Computed values

Within HSE03, the Fe-Zn compound FeZn (Pm-3m, no. 221) is found to have a net magnetization of 1.45 Bohr magnetons per atom.
In the lab, PtFeCoNi (alloy, Fm-3m) shows a saturation moment per atom of 1.452 μB (50 K, isothermal magnetization). Within PBEsol, PtFeCoNi (Pmm2) is found to have a net magnetization of 1.35 Bohr magnetons per atom.
MnRhHg2 (Fm-3m) (at 3 GPa) was studied in LDA, where its net magnetization equals 0.90 Bohr magnetons per atom.
Within PBEsol, Pb2RuZrO6 (lead ruthenium zirconium oxide) (I4/m, no. 87) (lattice parameters set to Pb2RuTiO6 values) is found to have a net magnetization of 0.20 Bohr magnetons per atom.
Within r²SCAN, Sr2MnCoO6 (strontium manganese cobalt oxide) (Fm-3m, no. 225) is found to have a net magnetization of 0.75 Bohr magnetons per atom.
Within PBEsol, MnRhGe (manganese rhodium germanide) (P-62m, no. 189) is found to have a net magnetization of 1.29 Bohr magnetons per atom.
the Fe-Co-Pt compound Fe5Co4Pt (P4/mmm, no. 123) was studied in WC, where its net magnetization equals 2.15 Bohr magnetons per atom.
As measured, FeCoPdNi (alloy, Fm-3m) has a saturation moment per atom of 1.453 μB (50 K, isothermal magnetization). Within PBEsol, the Fe-Co-Pd-Ni compound FeCoPdNi (Pmmm, no. 47) is found to have a net magnetization of 1.38 Bohr magnetons per atom.
Experiment gives unstrained Mn3Ga (tetragonal D0_22, I4/mmm) a saturation moment per atom of 0.25 μB (approximate value). Within PBEsol, Mn3Ga (Fm-3m) (on the lattice of Mn3Si) is found to have a net magnetization of 0.64 Bohr magnetons per atom.
In experiments on CeCuSn (P63mc), the saturation moment per atom is 0.3333 μB (in a saturating field, 5 K, VSM magnetisation at 80 kOe). Within PBEsol, the Ce-Cu-Sn compound CeCuSn (P6_3mc, no. 186) is found to have a net magnetization of 0.29 Bohr magnetons per atom.
In experiments on MnSe2 (P-3m1), the saturation moment per atom is 1.3 μB (monolayer, film, approximate, MBE-grown on GaSe-seeded GaAs). Within PBE, MnSe2 (manganese selenide) (Pnma, no. 62) is found to have a net magnetization of 0.00 Bohr magnetons per atom.
Within PBE, the Co-Ni-Cu compound Co2Ni3Cu2 (R3m, no. 160) ((0001) in-plane biaxial strain of -3%) is found to have a net magnetization of 0.70 Bohr magnetons per atom.
Within vdW-DF, the Fe-Co-Ni compound FeCo2Ni3 (P4mm, no. 99) is found to have a net magnetization of 1.27 Bohr magnetons per atom.
AgCrMn3O8 (C2/m) was studied in PBEsol, where its net magnetization equals 0.00 Bohr magnetons per atom.
Within PBE, Lu4Co7Ge6 (Im-3m) is found to have a net magnetization of 0.00 Bohr magnetons per atom.
Sr5Co2RuO10 (I4/mmm) was studied in PBE+U, where its net magnetization equals 0.15 Bohr magnetons per atom.